Calculated properties

According to HISS, Cu4Ca2Te3Se (space group Cm) has a volume of 23 Å³/atom.
At the HISS level, ε-SnAg3 (space group Pmmn) shows a volume of 19 Å³/atom. Measurements on it find a volume of 18.49 Å³/atom (diffraction).
At the LDA level, NbMo2C2 (space group R-3m) shows a volume of 12 Å³/atom.
According to GGA-PBEsol, Ag2Ru4WTa (space group C2/m) has a volume of 15 Å³/atom.